1. O$_4$S$_3$ (Pmmm, No. 47): r2SCAN (remark: doubtful: it includes the strain energy of another functional's geometry) formation energy 0.15 eV/atom
2. AlAsBSb (R3m, No. 160): rSCAN (remark: doubtful: it includes the strain energy of another functional's geometry) formation energy -0.07 eV/atom
3. MgS$_3$Zn$_2$ (P3m1, No. 156): LDA formation energy -1.09 eV/atom
4. Mo$_3$N$_4$Ti (P2/m, No. 10): PET-MAD-S 1.6 (machine-learned potential) formation energy -0.84 eV/atom
5. AlAs$_3$B$_5$N$_3$ (C2, No. 5): PET-OMat-S+D3(BJ) (machine-learned potential) formation energy -0.16 eV/atom
6. wurtzite AsGa (P6$_3$mc, No. 186): PBEsol formation energy -0.30 eV/atom [measured: AsGa (F-43m): formation enthalpy -17 kcal/mol, or -0.369 eV/atom (298 K)]
7. Fe$_2$PdRu (P4/mmm, No. 123): PBE (remark: not the ground state) formation energy 0.08 eV/atom
8. SiGe9 (Imm2): LDA formation energy 0.00 eV/atom
9. C$_4$Si$_3$Zr (P3m1, No. 156): PET-MAD-S 1.6 (machine-learned potential) formation energy -0.19 eV/atom
10. Cl$_2$Cu (P4/mmm, No. 123): PBE+D3 (remark: doubtful: it includes the strain energy of another functional's geometry) formation energy -0.30 eV/atom [measured: Cl2Cu (C2/m): formation enthalpy -220.1 kJ/mol (298 K)]
11. CaO$_6$SrTi$_2$ (Pmm2, No. 25): r2SCAN+rVV10 formation energy -3.50 eV/atom
12. Ag$_3$Cu$_3$Sn$_2$ (Pm, No. 6): MACE-MPA-0 (machine-learned potential) formation energy 0.05 eV/atom
13. Gd$_5$Ir$_2$Zn$_4$ (Pbam, No. 55): PBE+U formation energy -0.48 eV/atom
14. wurtzite BP (P6$_3$mc, No. 186): PBEsol formation energy -0.43 eV/atom [measured: BP (F-43m): formation enthalpy -115 kJ/mol (give or take 0.024, from β-rhombohedral boron and white phosphorus, at 298 K, by fluorine combustion calorimetry)]
15. O$_5$Sr$_2$W (C2/m, No. 12): r2SCAN (remark: doubtful: it includes the strain energy of another functional's geometry) formation energy -2.81 eV/atom
16. TiPtS4 (C2/m): r2SCAN (remark: doubtful: it includes the strain energy of another functional's geometry) formation energy -0.92 eV/atom
17. FeO$_3$RbSr (Cmce, No. 64): PBE+U formation energy -2.20 eV/atom
18. cubic CsPbF3 (Pm-3m): AM05 (remark: doubtful: it includes the strain energy of another functional's geometry) formation energy -2.44 eV/atom
19. ordered Ga$_{0.2}$Al$_{0.8}$P (R3m, No. 160): PBE formation energy -0.59 eV/atom
20. CO2 (P3221): MACE-MPA-0 (machine-learned potential) formation energy -0.91 eV/atom
21. HfO$_6$Pb$_2$Ti (Amm2, No. 38): SevenNet-0 (machine-learned potential) formation energy -2.47 eV/atom
22. S$_3$W (P4/ncc, No. 130): LDA formation energy -0.44 eV/atom
23. In4Te2SeS (P3m1): PBE+D3(BJ) formation energy -0.38 eV/atom
24. CoNi$_3$Si$_4$ (Pm, No. 6): PBE formation energy -0.52 eV/atom